First-principles data

Task: estimate the r²SCANh result for trippkeite (copper(II) metaarsenite).
Answer: theoretical least direct gap 3.14 eV

When BaBr2 (Pnma) is measured, the volume is 33.90 Å³/atom (diffraction).
Task: estimate the r²SCAN-L result for orthorhombic barium dibromide (Pnma, #62).
Answer: volume 34.2 Å³/atom

Experiment gives GaS (P63/mmc) a smallest direct gap of 2.83 eV (single crystal, 298 K, E0 reflection peak at zone centre, possibly excitonic, same for both polarizations).
Task: estimate the r²SCANh result for beta-gallium monosulfide (P63/mmc, #194) (on the r2SCAN+rVV10 structure).
Answer: theoretical least direct gap 2.85 eV

As measured, GaP (F-43m) has a formation enthalpy of -102 kJ/mol (cubic).
Q: What does DFT-HSE06 give for gallium(III) phosphide?
A: The energy of formation is -0.52 eV/atom.

When Cu3BiS3 (P212121) is measured, the formation enthalpy is -209.9 kJ/mol (powder, 298 K, EMF with solid electrolyte).
Task: estimate the BLYP result for wittichenite (Cu3BiS3).
Answer: energy of formation -0.25 eV/atom

When LiBaF3 (Pm-3m) is measured, a = 3.996 Å (inverse cubic perovskite, X-ray powder diffraction).
Q: What does revPBE give for cubic perovskite barium lithium fluoride?
A: The lattice constant a is 4.099 Å.

Q: What does RPBE give for inyoite (CaB3O3(OH)5·4H2O) (remark: it relaxed far from the starting structure)?
A: The volume is 9.7 Å³/atom.

Task: estimate the RPBE result for Cr2SiO4 (Fddd).
Answer: energy of formation -1.84 eV/atom